First-principles data

Task: estimate the r2SCAN result for a thin (001)-oriented layer of scandium zirconium nitride Sc2ZrN3 (film thickness ~10 Å, {110}-oriented with respect to the parent cubic axes, Al in place of the outermost Sc).
Answer: calculated energy gap 0.00 eV

Q: What does HSE06 give for the (110) surface of Ba2CaWO6 (Fm-3m) (5.9 Å film)?
A: The calculated energy gap is 3.78 eV.
Experiment gives bulk Ba2CaWO6 (I4/m) a band gap of 3.6 eV (powder, diffuse reflectance).

Q: What does vdW-DF-C09 give for a thin (001)-oriented layer of V-Fe-Pt compound VFe2Pt2 (approximately 8 Å in thickness, {110}-oriented in the parent tetragonal frame, nickel in place of the outermost platinum) (remark: doubtful)?
A: The calculated energy gap is 0.00 eV.

Task: estimate the r2SCAN result for the palladium nickel indium antimonide PdNi2InSb (P3m1).
Answer: calculated energy gap 0.00 eV

Q: What does SCAN give for Fe4La2AsPN2 (Amm2)?
A: The calculated energy gap is 0.00 eV.

Q: What does evGW@r²SCAN give for the lithium calcium indium fluoride LiCaInF6 (P3) (remark: doubtful: differences from other cells or methods may come from unequal k-meshes, smearings or other settings)?
A: The calculated energy gap is 9.22 eV.

Q: What does HSE06 give for the cadmium zinc telluride Cd4ZnTe5 (Cm)?
A: The calculated energy gap is 1.58 eV.
In the lab, Cd0.8Zn0.2Te (alloy, F-43m) shows an optical gap of 1.57 eV (300 K, transmission cut-on energy, optical transmission).

Task: estimate the PBE0 result for AgCa2SbS4 (P2/m).
Answer: calculated energy gap 2.39 eV

Task: estimate the HSE06 result for the (010) surface of Mg2Zn2S3Te (Cm) (8.0 Å film).
Answer: calculated energy gap 3.55 eV

Task: estimate the PBEsol+DMFT result for O3-nickel(IV) oxide.
Answer: calculated energy gap 1.16 eV

Q: What does HSE06 give for CdMgTeSe (Cc)?
A: The calculated energy gap is 2.29 eV.

Q: What does rev-vdW-DF2 give for the (010) facet of yttrium zirconium antimonide Y5ZrSb6 (C2/m) (19.3 Å thick film)?
A: The calculated energy gap is 0.00 eV.

Q: What does rVV10 give for 4Hb-TaS2 (P63/mmc)?
A: The calculated energy gap is 0.00 eV.

Task: estimate the TASK result for Cs2TeCl4Br2 (I4/mmm).
Answer: calculated energy gap 3.21 eV

Q: What does PBEsol give for a (001) film of VMo (about 12 Å thick ({100} on the underlying cubic axes), with Re for the outermost Mo)?
A: The calculated energy gap is 0.00 eV.

Task: estimate the HISS result for the (11-20) facet of ZnYAsO (R-3m) (7.8 Å thick film).
Answer: calculated energy gap 2.10 eV
When bulk ZnYAsO (P4/nmm) is measured, the band gap is 1.9 eV (optical).

Q: What does LDA give for the (110) facet of Mg-Sc-In compound MgSc3In2 (P4/mmm) (7.5 Å thick film)?
A: The calculated energy gap is 0.00 eV.

Task: estimate the LDA result for a (001) film of Ti2As (about 14 Å thick, with V for the outermost Ti).
Answer: calculated energy gap 0.00 eV

Q: What does PBEsol0 give for Ba4Te3Se (Im-3m)?
A: The calculated energy gap is 2.15 eV.

Task: estimate the HSE06 result for Ba2CdAsBi (Cmc2_1).
Answer: calculated energy gap 0.40 eV

Q: What does HSE06 give for the (010) surface of Mg3HfTi2N6 (C2/m) (4.6 Å film)?
A: The calculated energy gap is 1.16 eV.

Q: What does WC give for the (10-10) surface of wurtzite CdSe (P63mc) (14.9 Å film)?
A: The calculated energy gap is 0.96 eV.
In the lab, bulk CdSe (P63mc) shows a band gap of 1.8 eV (295 K).

Task: estimate the r²SCAN+rVV10 result for the barium nickel oxide Ba2NiO4 (I4/mmm).
Answer: calculated energy gap 0.00 eV

Q: What does HISS give for a two-dimensional structure of lead manganese bromide PbMnBr4 (P2/m) (1 ML)?
A: The calculated energy gap is 4.18 eV.

Task: estimate the r²SCAN+SOC result for the (110) facet of barium gallium silicide BaGa2Si2 (Cmcm) (11.9 Å thick film).
Answer: calculated energy gap 0.00 eV

Q: What does HSE06 give for the (010) facet of barium zinc antimonide BaZn2Sb2 (Pnma) (6.7 Å thick film)?
A: The calculated energy gap is 1.13 eV.

Q: What does HSE06+D3 give for a sheet of Bi2Te3 (R3m) (2 layers)?
A: The calculated energy gap is 0.99 eV.
In the lab, Bi2Te3 (R-3m) shows a band gap of 0.1 eV (film, 2 layers, Scanning tunnelling spectroscopy).

Q: What does HSE06 give for the Ba-Bi compound BaBi3 (C2/m)?
A: The calculated energy gap is 0.00 eV.

Q: What does HISS+SOC give for a thin (001)-oriented layer of W-Mo-Ir-Ag compound WMoIrAg (film thickness ~10 Å, plane indexed on the ordered lattice, Ta replacing the outermost Mo atoms)?
A: The calculated energy gap is 0.00 eV.

Task: estimate the SCAN+rVV10 result for the (100) facet of Al2BAs3 (I-4m2) (7.5 Å thick film).
Answer: calculated energy gap 0.37 eV

Task: estimate the SCAN result for Al2Cu4Rh4Nb3Ti3 (Fmm2).
Answer: calculated energy gap 0.00 eV

Q: What does HSE06 give for the (110) facet of Sr-Tl compound SrTl (Pm-3m) (8.5 Å thick film)?
A: The calculated energy gap is 0.00 eV.